Experiment gives KTaO3 (Pm-3m) a highest zone-centre phonon of 546 cm⁻¹ (single crystal, 300 K, hyper-Raman scattering). We ran LDA on cubic KTaO3 (remark: without LO-TO splitting) and found that its highest zone-center phonon frequency is 565 cm-1.